Computed values

In experiments on unstrained Na4SnO4 (P-1), the volume is 15.05 Å³/atom (293 K, diffraction).
Q: What does PET-MAD-S 1.6+D3(BJ) (machine-learned potential) give for Na$_{4}$SnO$_{4}$ (P$\bar{1}$) (+1% uniaxial strain along [001])?
A: The cell volume per atom is 14.6 A^3/atom.

Q: What does MACE-MPA-0 (machine-learned potential) give for Cu$_{2}$SnO$_{4}$ (Fd$\bar{3}$m)?
A: The cell volume per atom is 11.7 A^3/atom.

Task: estimate the TPSS result for LiPtInGa (F$\bar{4}$3m).
Answer: cell volume per atom 16.2 A^3/atom

Experiment gives AgBiS2 (P-3m1) a volume of 22.79 Å³/atom (diffraction).
Task: estimate the DFT (PBEsol) result for AgBiS$_{2}$ (I4$_{1}$/amd).
Answer: cell volume per atom 21.4 A^3/atom

Q: What does PET-OMAD-S (machine-learned potential) give for TlBiSe$_{2}$ (R$\bar{3}$m)?
A: The cell volume per atom is 28.6 A^3/atom.

Task: estimate the DFT (r2SCAN) result for InSc3O6 (Pm) (at 2 GPa).
Answer: cell volume per atom 12.5 A^3/atom

Task: estimate the SevenNet-0 (machine-learned potential) result for ordered CdSe$_{0.5}$Te$_{0.5}$ (P3m1).
Answer: cell volume per atom 33.1 A^3/atom

Q: What does SevenNet-0 (machine-learned potential) give for Ti$_{5}$SnN$_{6}$ (C2/m)?
A: The cell volume per atom is 10.2 A^3/atom.

Q: What does DFT (PBE) give for ordered Hf$_{0.5}$Ti$_{0.5}$NbC$_{2}$ (C2/m) (-1.2% biaxial strain in the (001) plane)?
A: The cell volume per atom is 11.2 A^3/atom.

Experimentally, unstrained H2ZnSO5 (C2/c) has a volume of 9.83 Å³/atom (diffraction).
Q: What does PBEsol+D3(BJ) give for H$_{2}$ZnSO$_{5}$ (P$\bar{1}$) (-2.4% biaxial strain in the (100) plane)?
A: The cell volume per atom is 9.0 A^3/atom.

Q: What does DFT (PBEsol) give for CaPbZrTiO$_{6}$ (Aem2)?
A: The cell volume per atom is 13.1 A^3/atom.

Q: What does PET-OMat-S+D3(BJ) (machine-learned potential) give for ordered Ge$_{0.5}$Si$_{2.5}$N$_{4}$ (R$\bar{3}$m) (-0.75% biaxial strain in the (0001) plane)?
A: The cell volume per atom is 8.4 A^3/atom.

Measurements on SnS (Pnma) find a volume of 24.54 Å³/atom (diffraction).
Task: estimate the DFT (PBEsol) result for SnS (P6$_{3}$mc).
Answer: cell volume per atom 29.5 A^3/atom

Task: estimate the PET-MAD-S 1.6 (machine-learned potential) result for SbTe3 (R3m) (at 2 GPa).
Answer: cell volume per atom 30.1 A^3/atom

Task: estimate the DFT (PBEsol) result for ordered Cd$_{3}$SnSe$_{3.5}$Te$_{0.5}$ (Pm).
Answer: cell volume per atom 23.9 A^3/atom

Q: What does PET-OMAD-S (machine-learned potential) give for Nb$_{7}$V (P2/m)?
A: The cell volume per atom is 17.0 A^3/atom.